DFT results

With PBEsol, we obtain for Al_Hf (6-fold site) in Hf5SiN8 [F-43m, no. 216] (with 20% aluminum) (remark: doubtful: the moment doesn't fit the electron count, so bands are partly filled on this k-mesh) a total magnetic moment per cell of 0.826 μB and a highest spin magnetic moment among all atomic sites of 0.089 μB.
With PBE, we obtain for NaCl-type lithium bromide a V/N of 20.9 Å³ per atom. When it is measured, the volume is 20.81 Å³/atom (diffraction).
Calculations on the Ba2HF3 (11-20) surface [R3m, no. 160] (4.4 Å thick film) with PBE0@PBE yield a calculated bandgap of 5.03 eV.
With PBE, we obtain for Sc2InAlN4 [C2/m] a formation energy of -1.08 eV atom⁻¹.